Task: estimate the hybrid DFT (HSE06) result for trigonal GeY3SbS7 (space group P3m1).
Answer: calculated energy band gap 1.7 eV

Task: estimate the DFT-PBE result for orthorhombic Sb (space group Cmmm) (remark: doubtful: it includes the strain energy of another functional's geometry).
Answer: structural energy difference relative to the Pm-3m form -16.63 meV per atom

Q: What does DFT-PBEsol give for trigonal ordered ZnS0.5Se0.25Te0.25 (space group P3m1) (P3m1-ordered, unlike-pair fraction 30%) (remark: doubtful: it includes the strain energy of another functional's geometry)?
A: The energy measured from that of the P3m1 ordering with an unlike-pair fraction of 20% is 0.345 meV per atom.

Task: estimate the SevenNet-l3i5 (machine-learned potential) result for tetragonal ordered Rb0.5Li0.5TaO3 (space group P4/mmm).
Answer: mean atomic volume 13 Å3/atom

Task: estimate the PET-OMAD-S (machine-learned potential) result for In2PSb (space group P-4m2).
Answer: second-order elastic constant C44 18.07 GPa

Task: estimate the GFN1-xTB (tight binding) result for trigonal ordered Si0.5Ge0.25Sn0.25 (space group P3m1) (at a pressure of 4 GPa).
Answer: lowest Γ-point phonon frequency excluding acoustic modes (imaginary reported as negative) 26.62 cm⁻¹

Task: estimate the PET-OMat-S (machine-learned potential) result for sphalerite (ZnS) (biaxial ε_∥ = -1%, (111) plane).
Answer: mean atomic volume 20 Å3/atom
As measured, unstrained ZnS (F-43m) has a volume of 19.09 Å³/atom (diffraction).

Q: What does DFT-PBE give for orthorhombic MgPb (space group Pmma) (biaxial ε_∥ = -1.5%, (001) plane) (remark: doubtful)?
A: The density of states within about 0.2 eV of the Fermi energy is 0.406 states/eV per atom.

Q: What does DFT-PBEsol give for cubic NaMg4Sc (space group F-43m)?
A: The bulk modulus B is 34 GPa.

Task: estimate the CHGNet 0.3.0 (machine-learned potential) result for SiGe (space group P21/m) (+2.4% biaxial strain in the (001) plane).
Answer: strain energy 3.839 meV per atom and direction-averaged in-plane stress σ_ip (positive for tension) 1.133 GPa

Q: What does DFT-PBE give for orthorhombic Zr3Fe4Si4 (space group Immm)?
A: The ΔH_f is -0.7 eV per atom.

Task: estimate the AM05 result for MnCoNi6 (space group P4/mmm) (+1.6% biaxial strain in the (001) plane, other dimensions held).
Answer: net magnetic moment μ 1.1 μ_B/atom

Q: What does DFT-PBEsol give for cubic Cs3ScBr6 (space group Fm-3m)?
A: The ΔH_f is -1.9 eV per atom.

Task: estimate the SevenNet-l3i5 (machine-learned potential) result for trigonal La5YO9 (space group P3m1).
Answer: mean atomic volume 16 Å3/atom

Task: estimate the DFT-PBEsol result for monoclinic ordered Hf0.25Ti0.75Si0.75Ge0.25 (space group Pm).
Answer: shortest Hf–X distance (X in the first shell) 2.604 Å and longest Hf–X distance (X = first-shell neighbor) 2.909 Å

Q: What does DFT-PBE give for tetragonal Cu2ZnSnS4 (space group I-4) (remark: doubtful: the gap is so narrow that the bands may be crossed or inverted)?
A: The calculated energy band gap is 0.0 eV.

Task: estimate the PBE+D3(BJ) result for hexagonal InGaBiBr (space group P6_3mc) (remark: doubtful: the gap is so narrow that the bands may be crossed or inverted).
Answer: calculated lowest direct bandgap 0.165 eV

Q: What does PET-MAD-S 1.6 (machine-learned potential) give for CuGaW2O8 (space group C2/c) (-2% biaxial strain in the (100) plane)?
A: The mean atomic volume is 11 Å3/atom.

Q: What does MACE-MPA-0 (machine-learned potential) give for ScLuTi2O6 (space group P-3m1)?
A: The ΔH_f is -3.3 eV per atom.

Task: estimate the DFT-PBE result for LuFe2Ga2Al (space group P6/mmm).
Answer: mean atomic volume 16 Å3/atom

Task: estimate the PET-OMat-S (machine-learned potential) result for tetragonal Ru2PtNi (space group P4/mmm) ([100] axis strained uniaxially by +2.4%).
Answer: strain energy 6.102 meV per atom and uniaxial stress (tension positive) 5.988 GPa

Q: What does DFT (LDA) give for orthorhombic NaTiSSe (space group Pmm2) (+3% biaxial strain in (001), no Poisson relaxation)?
A: The net magnetic moment μ is 0.2 μ_B/atom.

Q: What does PBE+D3(BJ) give for monoclinic HfPtS2Se2 (space group Pm) ([010] axis strained uniaxially by -2%)?
A: The lowest Γ-point phonon frequency excluding acoustic modes (imaginary reported as negative) is 77.30 cm⁻¹.

Q: What does DFT-PBE give for bcc Nb (biaxial ε_∥ = +1.5%, (001) plane)?
A: The mean atomic volume is 18 Å3/atom.
Experiment gives unstrained Nb (Im-3m) a volume of 18.56 Å³/atom (diffraction).